compound	space group	case	method	remark	volume per atom [A^3/atom]	experiment
Fe4PtNi3	C2/m	+1.5% biaxial strain in the (001) plane	EAM (force field)	-	11.5	-
Si3C	P3m1	+1.6% biaxial strain in the (0001) plane	DFT-PBEsol	-	15.2	-
trigonal Hg2Cd2S3Se	P3m1	biaxial ε_∥ = -1.5%, (11-20) plane	SevenNet-0 (machine-learned potential)	-	27.2	-
rhombohedral CdZnSn2O6 (cadmium zinc tin oxide)	R3	-	DFT-PBEsol	-	12.1	-
diamond-cubic Ge	Fd-3m	-	AM05	-	22.9	volume 22.63 Å³/atom (diffraction)
In2GaP3	Imm2	-	PBE+D3	-	23.9	-
trigonal BAlN2	P3m1	-	DFT (LDA)	-	8.0	-
zinc blende SiGe	-	biaxial ε_∥ = -2.25%, (001) plane	GFN1-xTB (tight binding)	-	22.6	-
rhombohedral Cs6OBr4	R-3c	biaxial ε_∥ = -1.5%, (10-10) plane	DFT-PBEsol	-	40.9	-
hexagonal W2MoReS8 (tungsten molybdenum rhenium sulfide)	P-6m2	-	GFN1-xTB (tight binding)	doubtful: it relaxed to a cell whose proportions differ from the given one's by over 8%	17.3	-
Zr2S3Te	P3m1	-	PBE+D3(BJ)	-	23.7	-
GePbCSn	Pmm2	-	DFT-PBE	-	24.6	-
rhombohedral LuWAs3 (lutetium tungsten arsenide)	R-3c	at 2 GPa	PET-OMAD-S (machine-learned potential)	-	20.1	-
trigonal HfTiS4 (hafnium titanium sulfide)	P-3m1	-	PET-MAD-S 1.6+D3(BJ) (machine-learned potential)	-	20.8	-
cubic perovskite BTO	-	uniaxially strained by -1% along [001]	DFT (LDA)	-	12.3	unstrained BaTiO3 (Pm-3m): volume 13.14 Å³/atom (298 K, diffraction)
ScYGaN3	P3m1	-	DFT-PBEsol	-	11.6	-
GeSi2C2Sn	Imm2	-0.5% uniaxial strain along [010]	MACE-MPA-0 (machine-learned potential)	-	15.2	-
hexagonal K5AgTe3 (potassium silver telluride)	P-62m	-	DFT-PBEsol	-	42.5	-
tetragonal La2YAl3O9 (lanthanum yttrium aluminum oxide)	P4/mmm	biaxial ε_∥ = -0.75%, (001) plane	MACE-MPA-0 (machine-learned potential)	-	10.7	-
WMo3Se8	Pmm2	+0.75% uniaxial strain along [100]	rev-vdW-DF2	-	20.6	-
WTiO4	Cmmm	-2% uniaxial strain along [100]	DFT-PBE	-	11.0	-
zinc blende hafnium monocarbide	F-43m	uniaxially strained by +3% along [001]	DFT-PBEsol	-	15.8	-
NiCu	P-6m2	-	DFT (LDA)	-	10.4	-
rhombohedral gallium(III) phosphide	R-3m	biaxial ε_∥ = +1.5%, (0001) plane	DFT-PBE	-	21.7	unstrained GaP (F-43m): volume 20.24 Å³/atom (diffraction)
monoclinic intermetallic Ni3Cu3Sn2	Pm	at 5 GPa	DFT-PBEsol	-	12.7	-
tetragonal CaTiO3	I4/mcm	-	RPBE	-	11.8	volume 11.76 Å³/atom (298 K, diffraction)
tetragonal Sr2TiRuO6 (strontium titanium ruthenium oxide)	P4/mmm	biaxial ε_∥ = -0.75%, (001) plane	DFT-PBEsol	-	11.7	-
Sn3Nb3C4Ge2	P3m1	-	rev-vdW-DF2	-	18.2	-
WMoSeSTe2	P3m1	+1.5% biaxial strain in the (0001) plane	rev-vdW-DF2	-	22.5	-
chalcopyrite zinc tin phosphide	I-42d	uniaxially strained by -1.5% along [001]	DFT-PBEsol	-	22.2	-
tetragonal Al3GaTe4 (aluminum gallium telluride)	I422	-	DFT-PBEsol	-	26.2	-
monoclinic LaBa2TaO6 (lanthanum barium tantalum oxide)	C2/m	-	DFT-PBEsol	-	16.0	-